Calculated properties

* stannite Ag2CdSnS4, Ag on the Cd site, in the growth that favours it most: r²SCAN+rVV10 with HSE06 band edges formation energy ΔE_f with the Fermi level at the center of the bandgap 0.33 eV
* BaMg2Pt intermetallic (space group Cmcm), (001) surface, terminated by Mg over BaPt: r²SCAN surface energy per unit area 0.68 J/m2
* Mg3ZnGa intermetallic (space group C2/m), neutral Zn vacancy, Zn-rich: r²SCAN defect formation energy without geometry optimisation 0.65 eV
* HfOS (space group P213), interstitial S: r²SCAN with HSE06 band edges ZPL (e⁻ capture at q = +2) 3.23 eV, lattice relaxation energy for electron capture by the +2 charge state 1.28 eV, emission maximum assuming radiative electron capture by a center of charge +2 1.95 eV, emission FWHM at 300 K for electron capture in charge state +2 0.65 eV
* HfZrO4 (space group Pc), Mg on Hf's site next to interstitial H, an ordered alloy: HSE complex binding energy (Fermi energy at mid-gap, energy released on pairing) 0.79 eV, complex binding energy (Fermi energy at the conduction band edge, energy released on pairing) -0.05 eV
* Cu2ZnSiTe3S (space group Cm), Te on the S site, in the growth that favours it most: r²SCAN with HSE06 band edges defect formation energy at the valence band maximum (q = 0) -0.09 eV
* yttrium titanium germanide (YTiGe) (space group P4/nmm), (101) surface, terminated by half a layer of Ge over Ti: r²SCAN local magnetic moment of the topmost Ti atoms 0.62 μ_B
* blue gold (AuIn2), (111) surface, terminated by In over Au: r²SCAN vertical relaxation of surface indium (negative towards the centre of the slab) 0.03 Å
* BaSrCaMgSi2O8(11-20) surface (space group P3m1), terminated by 2 O over BaSrCaMgSi2O4: r²SCAN vertical relaxation of surface oxygen (negative towards the centre of the slab) -0.03 Å
* defect chalcopyrite zinc gallium selenide (space group I-4), Pr-on-Zn substitution, in the growth that favours it most: r²SCAN with HSE06 band edges defect formation energy at the valence band maximum (q = +1) 0.49 eV, defect formation energy at the valence band maximum (q = 0) 2.95 eV, defect formation energy at the valence band maximum (q = -1) 5.20 eV
* Ba3Sn2 intermetallic (space group P43212), Ga-on-Sn substitution: r²SCAN with HSE06 band edges (+/0) CTL above the VBM 0.28 eV, (+/0) CTL below the CBM 0.47 eV, (0/-) CTL above the VBM 0.45 eV, (0/-) CTL below the CBM 0.30 eV
* TbPt2Sn intermetallic (space group P63/mmc), (10-10) surface, terminated by 2 Sn over TbPt2 and, on the other side, terminated by TbPt2 over TbPt2: r²SCAN average surface energy of the two slab faces 1.42 J/m2, mean direction-averaged surface stress (tensile positive) 1.5 N/m
* AlGeP (space group P3m1), interchange of one Al atom and one Ge atom, charge: 0: r²SCAN formation energy of a close antisite pair 1.22 eV
* copper manganese oxide (Cu2Mn3O8) (space group C2/m), (110) surface, terminated by O over O and Cu, from the bulk band edges: HSE IP 8.01 eV
* IrF3 (iridium trifluoride) (space group R-3c), Cu interstitial defect: HSE (+/0) CTL above the VBM 2.34 eV, (+/0) CTL below the CBM 0.89 eV, (0/-) CTL above the VBM 2.48 eV, (0/-) CTL below the CBM 0.75 eV
* tin vanadium bromide (SnV2Br6) (space group C2/m): r²SCAN+U+rVV10 ionisation energy I of the free-standing layer 5.88 eV, electron affinity of the monolayer 3.29 eV, overall nucleus-to-nucleus thickness of the 2D sheet 3.32 Å, center-to-center distance between adjacent layers in the bulk 6.32 Å, nearest atom-pair distance across the interlayer gap 3.68 Å
* CoC4N6 (cobalt dicyanamide) (space group Pnnm), (010) surface, terminated by N over 2 C: r²SCAN energy of filled surface states above the top of the valence band 0.16 eV, isotropic part of the surface stress tensor (positive for tension) 0.3 N/m
* Magnéli phase V6O11: r²SCAN+U volume 10.1 A^3/atom; vs measured: volume 10.00 Å³/atom (diffraction)
* CaGa2 intermetallic (space group P63/mmc): r²SCAN Ga–Ga nearest-neighbor distance 2.64 Å, minimum Ca–Ga interatomic distance 2.98 Å
* sodium barium palladium hydride (NaBaPdH3) (space group P63/mmc), (10-10) surface, terminated by BaPdH over 2 H: r²SCAN vertical relaxation of surface barium (negative towards the centre of the slab) -0.12 Å, vertical relaxation of surface palladium (negative towards the centre of the slab) -0.54 Å, vertical relaxation of surface hydrogen (negative towards the centre of the slab) -0.03 Å
* ZnGaAsS (space group R3m), Si-on-Ga substitution, in the growth that favours it most: r²SCAN with HSE06 band edges defect formation energy at the valence band maximum (q = +1) -0.64 eV, defect formation energy at the valence band maximum (q = 0) 1.26 eV, defect formation energy at the valence band maximum (q = -1) 3.29 eV
* MoRu6Al5 intermetallic (space group Immm), (011) surface, terminated by Al over Ru, Al, Ru, Al, Ru and Mo and, on the other side, terminated by Ru over Al, Ru, Al, Ru and Mo: r²SCAN average surface energy of the two slab faces 2.84 J/m2, mean direction-averaged surface stress (tensile positive) 1.8 N/m
* BaBeF4 (barium tetrafluoroberyllate) (space group Pnma), (001) surface, terminated by F over F and Ba, from the bulk band edges: HSE electron affinity χ -0.08 eV
* yttrium scandium oxide (YSc3O6) (space group Ia-3), Cl-on-O substitution: HSE (remark: further charges may be stable) (+/0) CTL above the VBM 4.86 eV, (+/0) CTL below the CBM 0.57 eV